Calculated properties

Bi₂In₂RbCs₅As₂ [C2/m] by r2SCAN+rVV10 => bulk modulus 10 GPa
Be₄GeSiSe₄ [R3m] by r²SCAN => shear modulus 55 GPa, Young's modulus 134 GPa
Sn₆As₇P [C2] by r2SCAN+rVV10 => net magnetic moment 0.0 μB per atom
PtLiAsO₅ [P1̄] by HSE06 => calculated least direct gap 4.05 eV
Mg3Al3N5 [R3m] by r²SCAN => shear modulus 98 GPa, Young's modulus 244 GPa
Ni₄LaKP₄ [P4/nmm] by r²SCAN => root-mean-square Fermi velocity 4.07 10⁵ m/s, plasma frequency along a 4.87 eV, plasma frequency along b 4.87 eV, plasma frequency along c 0.48 eV, ratio of the middle to the lowest plasma frequency 10.0
NiNbSrLi₂Na₃As₄ [P1] by HSE06 => calculated band gap 1.0 eV
MnRh2O4 [Fd-3m], temperature: 300 by Boltzmann equation in PET-OMat, on a structure that the potential relaxed and DFT didn't => mean lattice thermal conductivity at 300 K by the Boltzmann equation in a learned potential 32.35 W/(m K), lattice thermal conductivity in its best direction at 300 K by the Boltzmann equation in a learned potential 32.35 W/(m K), lattice thermal conductivity in its worst direction at 300 K by the Boltzmann equation in a learned potential 32.35 W/(m K), ratio of the best direction's lattice thermal conductivity to the worst's at 300 K by the Boltzmann equation in a learned potential 1.00, mean lattice thermal conductivity with one isotope of each element at 300 K by the Boltzmann equation in a learned potential 32.39 W/(m K), mean width of the phonons, as a share of their frequency, at 300 K by the Boltzmann equation in a learned potential 0.37 %
AuAs₂Te₂ [R3̄m] by r2SCAN+rVV10 => formation energy 0.0 eV per atom
barium hafnium sulfide [Pnma], temperature: 600, bands: hse06, carriers: electrons, doping: 19 by phonons at Γ and the response to a field (r2SCAN+rVV10) => static permittivity, as AMSET was given it 44.4, polar phonon's effective energy 34 meV
AlTaO4 [P2/c], temperature: 300 by r²SCAN => lattice thermal conductivity in its best direction at 300 K by the Boltzmann equation in r2SCAN 13.56 W/(m K), mean lattice thermal conductivity with one isotope of each element at 300 K by the Boltzmann equation in r2SCAN 11.35 W/(m K), share of the heat-carrying phonons' scattering that is by four-phonon collisions at 300 K by the Boltzmann equation in r2SCAN 3.1 %, free path beyond which half of the heat is carried at 300 K by the Boltzmann equation in r2SCAN 47.8 nm, lattice thermal conductivity along a at 300 K by the Boltzmann equation in r2SCAN 12.42 W/(m K), lattice thermal conductivity along b at 300 K by the Boltzmann equation in r2SCAN 8.09 W/(m K) [experiment: AlTaO4 (C2/m): thermal conductivity 3.9 W/(m K) (polycrystal, 94.5% dense, 298 K, laser flash with DSC heat capacity)]
uranium orthosilicate [I4₁/amd] by Boltzmann equation in r2SCAN+U (remark: without scattering by spins) => lattice thermal conductivity in its worst direction at 600 K by the Boltzmann equation in r2SCAN+U 6.56 W/(m K), mean lattice thermal conductivity in r2SCAN+U at 600 K 7.00 W/(m K)